DFT results

| Compound | Space group | Case | Functional | Remark | Result | lab value |
|---|---|---|---|---|---|---|
| L12 Pt3Cd | - | on the lattice of Pt3Ag | r2SCAN meta-GGA | - | D(E) averaged from about 0.2 eV below to about 0.2 eV above EF 0.916 states/eV per atom | - |
| Al5P3As2 | Cm, No. 8 | - | MACE-MPA-0 (machine-learned potential) | - | incompressibility 92 GPa | - |
| Mo2WAl | P4/mmm, No. 123 | - | DFT-LDA | - | calculated VBM–CBM gap 0.00 eV | - |
| AlSb | P63/mmc | -1% biaxial strain in the (0001) plane | HSE06 hybrid DFT | doubtful | energy relative to the unstrained structure 1.936 meV per atom | - |
| Cd2Zn3S2Te3 | R3m, No. 160 | +1.6% biaxial strain in the (0001) plane | Stillinger-Weber (force field) | - | V/N 27.3 Å3/atom | - |
| Ge5SSe2Te2 | R3m, No. 160 | +2% biaxial strain in the (0001) plane | optB86b-vdW | - | V/N 24.6 Å3/atom | - |
| GeSi2C2Sn | P3m1 | - | DFT-LDA | - | D(E) averaged from about 0.2 eV below to about 0.2 eV above EF 0.146 states/eV per atom | - |
| Nb3Au | Pm-3n, No. 223 | - | WC | - | wavenumber of the lowest-lying optical phonon at the Brillouin zone centre (negative if imaginary) 81.19 cm^-1 | - |
| In4SbP3 | Pm-3m, No. 221 | - | HSE06 hybrid DFT | doubtful: it includes the strain energy of another functional's geometry | enthalpy of formation 0.08 eV per atom | - |
| Ba2SrHf2O7 | I4/mmm, No. 139 | - | PET-MAD-S 1.6 (machine-learned potential) | without LO-TO splitting | highest optical phonon frequency at Γ 743 cm^-1 | - |
| tetragonal zircon BiVO4 | - | +4.5% uniaxial strain along [001] | r²SCAN50 | - | calculated VBM–CBM gap 6.56 eV | - |
| MoTe2 | P-6m2 | +2% biaxial strain in the (0001) plane | r²SCAN+rVV10 | - | calculated VBM–CBM gap 0.93 eV | unstrained MoTe2 (2H, P63/mmc): band gap = 0.88 eV (300 K, infrared measurement at ambient conditions) |
| orthorhombic KNbO3 | - | +1.6% biaxial strain in the (010) plane | r2SCAN meta-GGA | without LO-TO splitting | highest optical phonon frequency at Γ 612 cm^-1 | unstrained KNbO3 (orthorhombic perovskite, Amm2): highest zone-centre phonon = 600 cm⁻¹ (ceramic, 300 K, Raman) |
| K2SCl6 | Fm-3m, No. 225 | - | PET-OMAD-S (machine-learned potential) | - | wavenumber of the lowest-lying optical phonon at the Brillouin zone centre (negative if imaginary) 16.66 cm^-1 | - |
| NiIn2 | P4/mmm, No. 123 | - | BEEF-vdW | - | Debye temperature derived from elastic moduli 246.4 K | - |
| Rb2AgAsF6 | Fm-3m | on the lattice of Rb2NaAsF6 | G0W0+BSE | - | binding energy of the first direct exciton 1.554 eV; optical gap (lowest bright exciton) 4.330 eV; BSE refractive index at 589 nm 1.804 | - |